Benchmark for Nb3O7F (Cmmm)

### Band gap
| source | value | notes |
|---|---|---|
| HSE06@PBE | 3.50 eV | calculated |
| HSE06 | 2.21 eV | calculated |
| LDA | 1.46 eV | calculated |
| PW91 | 1.45 eV | calculated |
| GGA-PBE | 1.62 eV | calculated |
| r²SCAN | 1.27 eV | calculated |
| lab | 3.39 eV | powder, UV-Vis diffuse reflectance |

### Density
| source | value | notes |
|---|---|---|
| r²SCAN | 4.35 g/cm³ | calculated |
| GGA-PBE | 5.026 g/cm³ | calculated |
| lab | 4.37 g/cm³ | orthorhombic, calculated from X-ray cell |